Calculated properties

- UNi2Ge2 (I4/mmm), +3% biaxial strain in the (100) plane, other dimensions held: HSE06 magnetic moment per atom 0.00 μ_B/atom
- UTcC$_2$ (Pnma, No. 62): HSE06 mean density of states in a window of roughly ±0.4 eV centred on E$_F$ 0.659 states/eV per atom
- YbBr$_2$ (Pnnm, No. 58): HSE06 (remark: doubtful: two programs disagree under PBEsol) volume per atom 32.6 A^3/atom; vs experiment: volume = 33.46 Å³/atom (diffraction)
- Cu3Pb (R-3m): EAM (force field) incompressibility 176 GPa
- VPd$_3$ (P6$_3$/mmc, No. 194): PBEsol+SOC mean density of states in a window of roughly ±0.2 eV centred on E$_F$ 0.921 states/eV per atom, largest atomic spin magnetic moment 1.177 Bohr magnetons, largest orbital moment magnitude on any atom 0.005 Bohr magnetons
- ScICl (P1, No. 1), -0.75% biaxial strain parallel to (001): rev-vdW-DF2 (remark: doubtful: the average over energy may be far from the value at the Fermi level itself, and can even change the other way) mean density of states in a window of roughly ±0.4 eV centred on E$_F$ 0.689 states/eV per atom
- ZrTiSe$_3$Te (Cm, No. 8), -3% biaxial strain parallel to (100), zero out-of-plane strain: TM mean density of states in a window of roughly ±0.2 eV centred on E$_F$ 0.245 states/eV per atom
- Pd3Te8 (R-3), at 2 GPa: PBEsol calculated energy gap 0.00 eV
- CaInGaTe$_4$ (I$\bar{4}$, No. 82): HSE06 calculated energy gap 1.27 eV
- NiSi2P3 (Cm): OFR2 (remark: doubtful: it includes the strain energy of another functional's geometry) E$_f$ -0.24 eV/atom
- BaZn$_2$Si (P6$_3$/mmc, No. 194): HSE06 mean density of states in a window of roughly ±0.2 eV centred on E$_F$ 0.383 states/eV per atom
- WPt$_3$ (P6$_3$/mmc, No. 194): LDA mean density of states in a window of roughly ±0.2 eV centred on E$_F$ 0.596 states/eV per atom
- MgLuCu2 (P4/mmm): r2SCAN volume per atom 17.3 A^3/atom
- Cs2PoI6 (Fm-3m), +4.5% biaxial strain in the (110) plane, other dimensions held: HSE06 calculated direct band gap 2.620 eV
- Mg4Sn2STe5 (P3m1): optB88-vdW mean density of states in a window of roughly ±0.4 eV centred on E$_F$ 0.049 states/eV per atom
- Mo3Pd5 (Pmm2): r2SCAN volume per atom 15.1 A^3/atom